## CuInOS (C2/m, #12)
r2SCAN results
bulk modulus: 93 GPa

## FeAlTiO5 (C2/m)
r2SCAN+U results
bulk modulus: 195 GPa

## Rh$_3$PtH (Pm$\bar{3}$m, #221)
r2SCAN results
bulk modulus: 268 GPa

## Rh$_3$Cu$_2$Sb (P$\bar{6}$2m, #189)
r2SCAN+rVV10 results
bulk modulus: 211 GPa

## ErMnO3 (Pnma)
r2SCAN+U results
bulk modulus: 181 GPa

## La$_2$Ni$_2$Ag (Cmmm, #65)
r2SCAN results
bulk modulus: 64 GPa

## CaZrV$_2$O$_8$ (C2/c, #15)
r2SCAN+rVV10 results
bulk modulus: 131 GPa

## half-Heusler LiGaSn (F-43m)
r2SCAN results
bulk modulus: 48 GPa

## HgZnSe$_2$ (R3m, #160)
r2SCAN results
bulk modulus: 56 GPa

## NbNi$_2$B$_2$ (Pmmn, #59)
r2SCAN results
bulk modulus: 238 GPa

## AgCuF$_3$ (P2$_1$/c, #14)
r2SCAN+U+rVV10 results
bulk modulus: 91 GPa

## LiSr2Ge2 (P4/mbm)
r2SCAN results
bulk modulus: 34 GPa

## Y$_2$Ni$_5$Cu$_5$ (Pmmm, #47)
r2SCAN results
bulk modulus: 147 GPa

## Rb$_3$Pt$_4$Tl$_4$ (I$\bar{4}$3m, #217)
r2SCAN+rVV10 results
bulk modulus: 62 GPa

## lutetium hafnate pyrochlore
r2SCAN+rVV10 results
bulk modulus: 192 GPa

## K2NiF4-type Sr$_2$FeO$_4$
r2SCAN results
bulk modulus: 125 GPa

## BaLa$_8$CoSi$_6$O$_{26}$ (P3, #143)
r2SCAN+U results
bulk modulus: 121 GPa

## antimony telluride (C2/m, #12)
r2SCAN+rVV10 results
bulk modulus: 22 GPa
experiment: Sb2Te3 (R-3m): bulk modulus 40 GPa (equation of state with B' = 4.0)

## CdHf$_6$N$_4$ (Cmcm, #63)
r2SCAN results
bulk modulus: 203 GPa

## HoZrSb (I4/mmm, #139)
r2SCAN+rVV10 results
bulk modulus: 86 GPa

## La$_3$ZrO (Pm$\bar{3}$m, #221)
PBEsol results
bulk modulus: 69 GPa

## Hf3Tc2Au (P4/mmm)
r2SCAN results
bulk modulus: 178 GPa

## Gd$_3$CuO$_6$ (P$\bar{1}$, #2)
r2SCAN results
bulk modulus: 138 GPa

## Hf$_3$Ru$_3$GeAs$_2$ (P$\bar{6}$2m, #189)
r2SCAN results
bulk modulus: 210 GPa

## Zr$_2$GeN (P6$_3$/mmc, #194)
PBEsol results
bulk modulus: 169 GPa

## MgCdZn$_2$S$_4$ (I$\bar{4}$, #82)
r2SCAN+rVV10 results
bulk modulus: 71 GPa

## BiCu$_4$Al$_7$O$_{16}$ (P2/m, #10)
r2SCAN+U results
bulk modulus: 181 GPa

## PbIn$_2$S$_4$ (Pnma, #62)
r2SCAN results
bulk modulus: 63 GPa

## In2VTe4 (P-3m1)
r2SCAN+rVV10 results
bulk modulus: 29 GPa

## WMo$_2$O$_6$ (P4$_2$/mnm, #136)
r2SCAN+U results
bulk modulus: 219 GPa

## indium gallium zinc oxide (R3m, #160)
r2SCAN results
bulk modulus: 181 GPa

## Ba2FeUO6 (Fm-3m)
r2SCAN+U results
bulk modulus: 146 GPa